{"formula": "orthorhombic Al3As3InP", "sg": "Amm2, orthorhombic", "xc": "SevenNet-l3i5 (machine-learned potential)", "volume [Å³ per atom]": 24.3}
{"formula": "monoclinic Ge3N8SiSn2", "sg": "Pm, monoclinic", "xc": "PET-OMat-S (machine-learned potential)", "v_L (polycrystal) [km/s]": 6.810, "v_t (polycrystal) [km/s]": 3.562, "θ_D from elastic constants [K]": 495.7}
{"formula": "ZnI2O6", "sg": "P3", "case": "sheet, 1 layer", "xc": "PBE+D3(BJ)", "remark": "doubtful", "ionization potential (IP) [eV]": 5.21}
{"formula": "BiSbBr6", "sg": "C2", "xc": "PET-MAD-S 1.6+D3(BJ) (machine-learned potential)", "volume [Å³ per atom]": 34.2}
{"formula": "tetragonal CN4Nb5", "sg": "I4/m, tetragonal", "xc": "PBEsol", "volume [Å³ per atom]": 10.6}
{"formula": "tetragonal CdTi(100) slab", "sg": "P4/nmm, tetragonal", "case": "4.3 Å thick", "xc": "PBEsol", "average nearest-neighbor distance [angstrom]": 2.708, "distance between the top and bottom atomic planes of the slab [angstrom]": 3.020, "shortest nearest-neighbor distance [angstrom]": 2.501}
{"formula": "orthorhombic Ag3Sb", "sg": "Pmm2, orthorhombic", "xc": "PBE", "DOS within ~0.4 eV of E_F [states/eV per atom]": 0.295}
{"formula": "trigonal Cd3MgS2Se2", "sg": "P3m1, trigonal", "case": "Cu at the Mg position (Cu_{Mg}), 1 of 4 replaced", "xc": "PBEsol", "remark": "doubtful: the moment doesn't fit the electron count, so bands are partly filled on this k-mesh", "total spin moment m_s of the cell [Bohr magnetons]": 0.568, "max. atomic spin moment m_s [Bohr magnetons]": 0.196}
{"formula": "hexagonal In2S5Zn2", "sg": "P63mc, hexagonal", "xc": "PET-OMAD-S+D3(BJ) (machine-learned potential)", "volume [Å³ per atom]": 20.9, "measured": "In2S5Zn2 (R3m): volume = 22.00 Å³/atom (diffraction)"}
{"formula": "hexagonal ClH2Sc", "sg": "P6/mmm, hexagonal", "xc": "PBE", "DOS within ~0.2 eV of E_F [states/eV per atom]": 0.081}
{"formula": "MoW", "case": "(010) thin film, ~9 Å slab cut parallel to the {110} planes of the cubic parent structure", "xc": "PBEsol", "work function φ [eV]": 4.79}
{"formula": "orthorhombic AsNb4P3", "sg": "Pmm2, orthorhombic", "case": "Te at the As position (Te_{As}), 1 of 4 replaced", "xc": "AM05", "remark": "doubtful: it includes the strain energy of another functional's geometry", "substitutional energy [eV]": 1.29}
{"formula": "TaNbP2", "sg": "Imm2", "case": "(010) surface, 6.7 Å film", "xc": "PBE", "work function φ [eV]": 4.75}
{"formula": "trigonal AgAlSb2Te5", "sg": "P3m1, trigonal", "case": "Zn at the Al position (Zn_{Al}), 1 of 4 replaced", "xc": "rev-vdW-DF2", "substitutional energy [eV]": 0.30}
{"formula": "tetragonal O4TiZn2", "case": "Al at the Zn position (Al_{Zn}) (4-fold site), 1 of 8 replaced", "xc": "PBE", "calculated energy gap between occupied and unoccupied states [eV]": 0.000}
{"formula": "rock-salt IRb", "sg": "Fm-3m, cubic", "case": "Se at the I position (Se_{I}), 1 of 16 replaced", "xc": "MACE-MPA-0 (machine-learned potential)", "substitutional energy [eV]": 1.52}
{"formula": "GeSb2Te4", "case": "neutral Sb vacancy (site 1 of 2) in a sheet, 28-atom cell", "xc": "r²SCAN", "thickness excluding van der Waals radii [angstrom]": 10.97, "average outward displacement of the defect's nearest neighbors [angstrom]": -0.057, "largest displacement of a host atom [angstrom]": 0.534}
{"formula": "A15 Nb3Sn", "case": "As at the Sn position (As_{Sn}), 1 of 8 replaced", "xc": "r²SCAN", "a-axis lattice constant [angstrom]": 5.280, "mean distance between the dopant and its 12 nearest neighbours [angstrom]": 2.877, "relative change in volume per atom [%]": -1.201}
{"formula": "monoclinic GeN8Si5", "sg": "Pm, monoclinic", "xc": "r²SCAN", "remark": "doubtful: it includes the strain energy of another functional's geometry", "E_form [eV atom⁻¹]": -1.09}
{"formula": "orthorhombic HgPb3SeTe3", "sg": "Amm2, orthorhombic", "xc": "PBEsol", "a-axis lattice constant [angstrom]": 4.532, "unit cell dimension b [angstrom]": 12.12, "unit-cell parameter c [angstrom]": 9.268, "crystallographic density D_x [g/cc]": 8.377, "average nearest-neighbor distance [angstrom]": 2.900, "shortest nearest-neighbor distance [angstrom]": 2.889}
{"formula": "TaNbC", "sg": "P3m1", "xc": "PET-MAD-S 1.6 (machine-learned potential)", "volume [Å³ per atom]": 14.0}
{"formula": "In2AlGaO6", "sg": "Cm", "xc": "PBE", "E_form [eV atom⁻¹]": -1.96}
{"formula": "tetragonal NbO4Ti(100) slab", "sg": "I-4m2, tetragonal", "case": "7.8 Å thick", "xc": "r2SCAN+rVV10", "work function φ [eV]": 3.79}
{"formula": "orthorhombic Al4CoCu2Ir", "sg": "Cmm2, orthorhombic", "case": "Fe at the Cu position (Fe_{Cu}), 1 of 8 replaced", "xc": "PET-OMat-S (machine-learned potential)", "substitutional energy [eV]": 0.75}